r2SCAN gives wurtzite GaN in P6_3mc, #186 a flatness of the Wulff construction of 1, a percentage of total facet area from the dominant form in the equilibrium morphology of 38 %, a mean specific surface energy of the Wulff polyhedron of 2.135 J/m^2 and an E_form (5 nm NP) of -0.458 eV per atom. G0W0 from r2SCAN gives CaTa4O11 in P6_322, #182 (start: r²SCAN) a smallest direct energy gap from single-shot GW with r²SCAN orbitals and eigenvalues of 5.57 eV and a smallest vertical gap minus band gap by single-shot GW on r2SCAN orbitals of 0.10 eV. Measurements on it find a band gap of 4.5 eV (optical transmission). r2SCAN predicts that FeAl8Si7O28 in P1, #1 has a computed bandgap of 0.90 eV. r2SCAN gives CaS3O10 in P21/c a depth of the hole polaron level of 2.64 eV and a self-trapping energy of the hole polaron of 1.117 eV.